First-principles data

- Sc3Cu3Sb4 [I-43d]: r2SCAN meta-GGA static permittivity 44.2
- SbBO3 [Pc]: HSE06 hybrid DFT static permittivity 11.0
- Zn2SiO4 [Pc]: r2SCAN meta-GGA static permittivity 6.3; vs experiment: Zn2SiO4 (willemite, R-3): static permittivity = 6.6 (ceramic, microwave frequency)
- Zn4SiO6 [P21]: r2SCAN meta-GGA static permittivity 7.2
- Ga4Al2P4S3 [Cmc21]: r2SCANh static permittivity 9.0
- chalcopyrite MgSiN2 [I-42d]: r2SCAN meta-GGA static permittivity 8.5; vs experiment: MgSiN2 (Pna21): static permittivity = 10 (powder)
- Ge2Si [P43212]: r2SCANh static permittivity 20.3
- Cs2Rb3KTa2O8 [P1]: PBE0 static permittivity 8.1
- cubic GaN: r2SCAN meta-GGA static permittivity 9.9; vs experiment: static permittivity = 9.4 (zincblende, 300 K)
- Zn3Zr2TiN6 [P31m]: r2SCANh static permittivity 52.4
- Hg2Ta2O7 [Fd-3m]: r2SCANh static permittivity 108.4
- GaAs: HSE06+D3 static permittivity 12.2; vs experiment: static permittivity = 13.1 (300 K)
- KTlRe2O8 [Pmn21]: r2SCAN meta-GGA static permittivity 9.0
- FeTaO4 [I41md]: r2SCAN+U, with HSE06's ε∞ static permittivity 47.5
- K2LiTaSe2S2 [Fmm2]: r2SCAN+rVV10 static permittivity 7.6
- KBaTiNbO6 [R3m]: r2SCAN meta-GGA static permittivity 42.0